Calculated properties

We ran r2SCAN meta-GGA on hercynite (iron aluminate) and found that its bulk modulus is 208 GPa. Experimentally, FeAl2O4 (Fd-3m) has a bulk modulus of 193.9 GPa (normal spinel, literature compression study).

We ran r2SCAN+rVV10 on K2Zn5As4 (space group Cmcm) and found that its bulk modulus is 53 GPa.

We ran r2SCAN meta-GGA on Y2AgSe (space group P63/mmc) and found that its bulk modulus is 68 GPa.

When ScV3O9 (space group P21) is calculated with r2SCAN+rVV10, the bulk modulus is 135 GPa.

We ran r2SCAN meta-GGA on Sr2ZnO3 (space group C2/c) and found that its bulk modulus is 91 GPa.

When ZnInGaO4 (space group Imma) is calculated with r2SCAN meta-GGA, the bulk modulus is 171 GPa.

When Zr3Tc2Al (space group P-3m1) is calculated with r2SCAN meta-GGA, the bulk modulus is 158 GPa.

When YMgCo2Ni2 (space group Imm2) is calculated with r2SCAN+rVV10, the bulk modulus is 126 GPa.